Computed values

When Y2AlSi2 (Immm) (-0.5% isotropic strain within the (001) plane) is calculated with HISS (remark: without LO-TO splitting), the highest Γ-point phonon frequency is 411 cm⁻¹.
When Sr8SbAs3 (Amm2) is calculated with r²SCAN, the mean interatomic distance between arsenic and its 9 nearest neighbouring atoms is 3.409 Å.
When RbKCaH4 (I4mm) (shear strain of +1.8% between the [001] and [100] directions) is calculated with BEEF-vdW, the total energy per atom referenced to zero strain is 0.258 meV per atom and the shear component of the stress tensor is 0.215 GPa.
When GaAl3BSb5 (R3m) is calculated with HSE, the ΔH_f is 0.0 eV per atom.
We ran optB86b-vdW on CuBiW2O8 (P1) (+1% isotropic strain within the (001) plane) and found that its theoretical band-gap energy is 1.3 eV. Experiment gives unstrained CuBiW2O8 (P1) a band gap of 1.8 eV (powder, UV-visible absorption).
When BeHgS2 (P-4m2) (uniaxially strained by -1.5% along [001]) is calculated with r²SCAN, the volume per atom is 20 Å³ per atom.
We ran HSE on Mg2SiO4 (Fd-3m) (+3% isotropic strain within the (110) plane) and found that its theoretical lowest direct band-gap energy E_dir is 6.322 eV. Experiment gives unstrained Mg2SiO4 (Pnma) an optical gap of 8.4 eV (optical absorption and reflectivity).
When PoTeSe4 (P2/m) (shear strain of +1.8% between the [100] and [010] directions) is calculated with HSE06+D3(BJ), the theoretical lowest direct band-gap energy E_dir is 0.630 eV.
When GaB2NP2 (P3m1) (cell parameters taken from GaB2NAs2) is calculated with BLYP, the theoretical lowest direct band-gap energy E_dir is 0.429 eV.
We ran r²SCAN on CsZnCuSe2 (Cmme) and found that its ΔH_f is -0.9 eV per atom.
When AlBNP (Pmc21) (+3% biaxial strain in the (100) plane) is calculated with PET-OMat-S+D3(BJ) (machine-learned potential), the Tr(κ_L)/3 at 300 K is 59.12 W/m·K and the average κ_L at 300 K (isotopically pure) is 59.81 W/m·K.
When AgLaCuGa2 (I-4m2) (cell parameters taken from MgLaCuGa2) is calculated with HSE, the theoretical band-gap energy is 0.0 eV.